First-principles data

According to PBE0@PBE, LiO4Cl (Cmcm) has a calculated band gap of 8.93 eV.
At the HSE06@PBE level, GaAl2N3 (P6_3mc) shows a calculated band gap of 4.75 eV. In the lab, GaAl2N3 (alloy, P63mc) shows a band gap of 4.87 eV (film, optical transmittance and reflectance).
According to DFT (LDA), Hf2S2SeTe (Cm) (+1.5% shear strain between [010] and [100]) has a calculated band gap of 0.00 eV.
According to DFT (PBEsol), Cs2CuGaCl6 (Fm-3m) has a calculated band gap of 0.00 eV.
At the DFT (PBE) level, ZrPtSi2 (Pmn21) (+2.4% biaxial strain in the (010) plane) shows a calculated band gap of 0.00 eV.
At the revTPSS level, YGa2 (P6/mmm) shows a calculated band gap of 0.00 eV. As measured, it has a band gap of 0 eV (C32, a metal, no gap).
According to HSE06@PBE, BiSbSeTe2 (R3m) (remark: doubtful: the step to a band edge, which was taken from another method's bands, may not hold here) has a calculated band gap of 0.00 eV.
At the HSE06@PBE level, β-Si3N4 (+3.6% biaxial strain in (0001), no Poisson relaxation) shows a calculated band gap of 5.46 eV. Experimentally, unstrained Si3N4 (amorphous) has a band gap of 5.0 eV (approximate value).
According to revTPSS, Zr3Si3N8 (R3) has a calculated band gap of 2.49 eV.
At the vdW-DF-cx level, SrPbO3 (Pm-3m) shows a calculated band gap of 0.00 eV. Experimentally, SrPbO3 (Pnma) has a band gap of 1.76 eV (optical).
According to RPBE, WGeO4 (I-4m2) has a calculated band gap of 0.00 eV.
According to DFT (PBEsol), TiSiC2 (P6_3mc) has a calculated band gap of 1.12 eV.
At the DFT (PBEsol) level, Ga3AlAs4 (R3m) (+3% uniaxial strain along [1-100]) shows a calculated band gap of 0.39 eV. As measured, Ga0.75Al0.25As (alloy, F-43m) has a band gap of 1.81 eV (film, 300 K, direct, reflectivity).
At the DFT (LDA) level, MnGeN2 (P3m1) ((0001) plane strained biaxially by -2%) (remark: not the ground state) shows a calculated band gap of 0.00 eV. In the lab, unstrained MnGeN2 (Pna21) shows a band gap of 2.5 eV (powder, diffuse reflectance).
According to DFT (PBEsol), Fe9PtPdNi (Amm2) has a calculated band gap of 0.00 eV.
At the DFT (PBE) level, K3Mn2Cl7 (I4/mmm) shows a calculated band gap of 1.19 eV.
At the DFT (LDA) level, PdNiSi2 (P2_1/m) ((001) plane strained biaxially by +1.5%) shows a calculated band gap of 0.00 eV.
According to DFT (PBE), Cu2O (Pn-3m) has a calculated band gap of 0.61 eV. When it is measured, the band gap is 2.17 eV (cuprite, single crystal, 1.2 K, optical absorption).
According to B3PW91, TiSnSe4 (P3m1) (ε_[0001] = +1.5%, uniaxial) (remark: doubtful: the step to a band edge, which was taken from another method's bands, may not hold here) has a calculated band gap of 0.90 eV.
At the PW91 level, cubic CsPbF3 (Pm-3m) shows a calculated band gap of 2.97 eV.
At the DFT (PBE) level, ZrNbHf2Si4 (Pmmm) (same cell size and shape as ZrNbMo2Si4) shows a calculated band gap of 0.00 eV.
At the PBE+D3(BJ) level, Al2GaN2As (P3m1) shows a calculated band gap of 0.00 eV.
According to PBE+D3(BJ), ordered In0.25Ga0.75S (P3m1) (same cell size and shape as InGa3Se4) has a calculated band gap of 0.64 eV.
At the DFT (PBEsol) level, wurtzite-derived ZnSiN2 ((010) plane strained biaxially by -1%) shows a calculated band gap of 3.23 eV.
According to HSE06@PBE, ordered Ga0.5Al0.5N (P3m1) has a calculated band gap of 4.29 eV.
At the HSE06@PBE level, HfWO5 (Pm) (+1.2% [010]/[001] shear strain) shows a calculated band gap of 3.31 eV.
According to HSE06@PBE, ordered Ge1.5Si1.5N4 (P-6) ((0001) plane strained biaxially by -3%) has a calculated band gap of 4.86 eV.
At the HSE06@PBE level, SnGe3SSe3 (Pm) (+3.6% uniaxial strain along [010], other dimensions held) shows a calculated band gap of 1.32 eV.
At the DFT (PBE) level, a 2D form of ordered W0.5Mo0.5Se1.5Te0.5 shows a calculated band gap of 1.29 eV.
According to DFT (r2SCAN), HfWV2O8 (Cmmm) (ferromagnetic order) has a calculated band gap of 0.00 eV.
At the HSE06@PBE level, Ge2As2Te5 (P-3m1) (+2% biaxial strain in the (0001) plane, other dimensions held) shows a calculated band gap of 0.52 eV.
At the DFT (PBEsol) level, Zn2NbAsO7 (C2/m) shows a calculated band gap of 2.94 eV.